Simulation summary

## CsCu2ClF5 (Cc, no. 9)
DFT (r2SCAN) results
largest atomic moment: 1.00 μB
magnetisation: 0.00 T
lead of parallel spins over the best other order: -49 meV per magnetic atom

## Cs3FeO(PO4) (Cc, no. 9)
r2SCAN+U results
computed band gap: 1.3 eV

## RbK3S2 (P-4m2, no. 115)
DFT (r2SCAN) results
energy of formation: -1.2 eV/atom

## Rb2HgNiF6 (Fm-3m, no. 225), transition: Néel
PBE force theorem, Monte Carlo results
Néel temperature by the force theorem: 38 K

## Lu3Co8Zn (R-3m, no. 166)
DFT (r2SCAN) results
remark: the magnetic order is undecided
net moment: 0.0 μB/atom

## AgYO2 (R-3m)
DFT-PBE results
density: 5.64 g/cm³
energy above competing phases: -14 meV/atom
cohesive energy: 5.52 eV/atom

## LiRh8 (P-3m1), no spin
DFT (r2SCAN) results
volume: 14 Å³/atom

## Na2HfO3 (P63/mcm, no. 193)
DFT-PBE results
density: 5.68 g/cm³
energy above competing phases: 164 meV/atom
cohesive energy: 5.41 eV/atom

## Cd2Mn3O8 (C2/m, no. 12)
r2SCAN+rVV10 results
largest atomic moment: 2.53 μB
magnetisation: 0.00 T
lead of parallel spins over the best other order: -2 meV per magnetic atom

## TiCl3 (C2/m)
r2SCAN+rVV10 results
density: 2.81 g/cm³
energy above competing phases: -78 meV/atom
cohesive energy: 4.19 eV/atom
observed: TiCl3 (hexagonal): density = 2.64 g/cm³ (298 K); TiCl3 (phase not stated): cohesive energy = 3.93 eV per atom (heats of formation)

## LiBiSe2 (R-3m, no. 166)
HSEsol results
energy of formation: -0.8 eV/atom

## LiBF4 (Cmcm, no. 63)
the Bethe-Salpeter equation (on r2SCAN's bands) results
binding energy of the lowest singlet exciton by the Bethe-Salpeter equation: 2.269 eV
height of the lowest singlet exciton above the lowest triplet: 268.2 meV

## BaUHg6 (P-6m2, no. 187)
DFT-PBE results
net moment: 0.0 μB/atom

## AgSO3F (P21, no. 4)
hybrid DFT (HSE06) results
computed band gap: 4.5 eV

## Tl2MgSnTe4 (I-42m, no. 121)
hybrid DFT (HSE06) results
computed band gap: 0.9 eV

## Rb2PtTe2 (Immm, no. 71)
DFT (r2SCAN) results
density: 5.83 g/cm³
energy above competing phases: -50 meV/atom
cohesive energy: 3.30 eV/atom

## RbAs (P212121, no. 19)
an optimally tuned hybrid (PBE-based, with a spin-orbit correction) results
computed excess of the least direct gap over the band gap, by the optimally tuned hybrid: 0.00 eV

## TiNbC2 (P63/mmc)
DFT (r2SCAN) results
energy of formation: -0.8 eV/atom

## GdScBe2Si2 (P-6m2, no. 187)
DFT (r2SCAN) results
energy of formation: -0.6 eV/atom

## Cs3GdCu2S4 (R-3m, no. 166)
DFT (r2SCAN) results
volume: 27 Å³/atom

## Na2(ClO4)2·H2O (C2/c)
r2SCAN+rVV10 results
density: 2.44 g/cm³
energy above competing phases: 59 meV/atom
cohesive energy: 3.11 eV/atom

## Th2Ge (I4/mcm, no. 140)
DFT (r2SCAN) results
net moment: 0.0 μB/atom

## Li2LaTa2O7 (I4/mmm, no. 139)
DFT (r2SCAN) results
volume: 12 Å³/atom
observed: volume = 12.25 Å³/atom (diffraction)

## NiInF6 (P312, no. 149)
r2SCAN+U results
net moment: 0.0 μB/atom

## Mn2VF6 (P42/mnm, no. 136)
r2SCAN+U+rVV10 results
energy of formation: -3.0 eV/atom

## Cs2Na2TiTe4 (P42/mcm, no. 132)
hybrid DFT (HSE06) results
computed band gap: 2.1 eV

## LiMnP (P42/mmc, no. 131)
r2SCAN+rVV10 results
energy of formation: -0.7 eV/atom

## Sr2CoOsO6 (P-1, no. 2)
DFT (r2SCAN) results
largest atomic moment: 2.69 μB
magnetisation: 0.00 T
lead of parallel spins over the best other order: -148 meV per magnetic atom

## Pt3Ga4Sn3 (Im-3m, no. 229)
DFT (r2SCAN) results
density: 10.54 g/cm³
cohesive energy: 4.18 eV/atom
states at Fermi level: 0.55 per eV per atom

## WMoO6 (P3)
DFT (r2SCAN) results
density: 5.22 g/cm³
energy above competing phases: 11 meV/atom
cohesive energy: 6.01 eV/atom

## SrLu2ZrO6 (R3, no. 146)
DFT (r2SCAN) results
electronic permittivity by r2SCAN: 3.99

## BeVF4 (Cmcm, no. 63)
r2SCAN+U results
net moment: 0.0 μB/atom